Simulation summary

Formula  Symmetry  System  Functional  Remark  Result  experiment
PbSi4C5  R3m  -3.6% biaxial strain in the (0001) plane  GGA-PBE  -  strain energy 47.99 meV per atom; average in-plane normal stress (+ tensile, − compressive) -19.18 GPa  -
monoclinic Sn2S3Te  C2, monoclinic  under 1.5 GPa pressure  GW (G0W0 from PBE)  -  calculated min. direct gap 2.030 eV  -
cubic Cs2CuAlI6  Fm-3m, cubic  -  GGA-PBEsol  doubtful: it includes the strain energy of another functional's geometry  formation energy from the elements -1.04 eV/atom  -
hexagonal ZrMoCS  P6_3mc, hexagonal  P3m1 ordering, 100% unlike pairs  PET-MAD-S 1.6 (machine-learned potential)  -  volume 14.1 Å³/atom  -
tetragonal SnSiGe2  P-4m2, tetragonal  -  revPBE  -  volume 26.2 Å³/atom  -
orthorhombic ScPb2VO6  Amm2, orthorhombic  -  DFT-LDA  -  harmonic mean of the directional hole effective masses 0.496 m0  -
rhombohedral Cd4SeTe3  R3m, rhombohedral  under 2 GPa pressure  GGA-PBE  -  volume 33.1 Å³/atom  -
rhombohedral Pb2SSe  R-3m, rhombohedral  -  GGA-PBE  -  volume 28.5 Å³/atom  -
spinel MgRh2O4  Fd-3m  -  HSE06 hybrid DFT  -  calculated band-gap energy 3.15 eV  -
GaSBr  -  2D form  r2SCAN meta-GGA  without LO-TO splitting  highest Γ-point phonon frequency 360 cm⁻¹  -
orthorhombic NaLi3H4  Pmmm, orthorhombic  -  GGA-PBE  -  effective mass of electrons 0.38 m0  -
trigonal MgZnSSe  P3m1, trigonal  under uniaxial strain of -0.8% in the [0001] direction  PET-OMAD-S (machine-learned potential)  -  strain energy 0.407 meV per atom; axial stress under uniaxial loading (tensile positive) -0.687 GPa  -
tetragonal InGa2As3  I-4m2, tetragonal  +2.4% (001) biaxial strain  GGA-PBEsol  -  strain along the (001) plane normal -2.451 %  -
In3GaAlSb5  P1  Cm order with 37% unlike pairs  GGA-PBE  -  volume 33.9 Å³/atom  -
AlYO3  P3m1  -  HSEsol  -  calculated min. direct gap 4.671 eV  -
hexagonal Ni2SeS  P-6m2, hexagonal  -  GGA-PBE  -  calculated band-gap energy 0.00 eV  -
rhombohedral AgSbTeSe  R3m, rhombohedral  -  PET-OMAD-S (machine-learned potential)  -  frequency of the lowest Γ-point optical mode (negative values denote imaginary frequencies) 75.12 cm⁻¹  -
tetragonal PbBi2Te4  I-4m2, tetragonal  -  PW91  -  formation energy from the elements -0.17 eV/atom  PbBi2Te4 (R-3m): formation enthalpy = -168.5 kJ/mol (298 K)
monoclinic Ta3Nb3C2N4  Pm, monoclinic  -1.5% (010) biaxial strain  GGA-PBE  -  a-axis lattice constant 5.145 Å; b lattice parameter 5.908 Å; lattice parameter c 5.220 Å; density 10.84 g/cm^3; average nearest-neighbor distance 2.083 Å; min. Ta–1NN distance 2.025 Å  -
trigonal MgZnO2  P3m1, trigonal  P3m1 ordering, 33% unlike pairs  rigid-ion Morse (force field)  -  volume 11.8 Å³/atom  -
CaGaGeH  P3m1  -  r2SCAN meta-GGA  -  volume 17.5 Å³/atom  volume = 17.90 Å³/atom (diffraction)
fluorite-type tin(IV) oxide  -  -  revPBE  -  frequency of the lowest Γ-point optical mode (negative values denote imaginary frequencies) 284.7 cm⁻¹  -
monoclinic Pt3PdSi4  Pm, monoclinic  +2% (010) biaxial strain  rSCAN  -  mean density of states in a window of roughly ±0.2 eV centred on EF 0.238 states/eV per atom  -
monoclinic Si3C2Ge  Pm, monoclinic  -  PET-OMat-S (machine-learned potential)  -  frequency of the lowest Γ-point optical mode (negative values denote imaginary frequencies) 87.54 cm⁻¹  -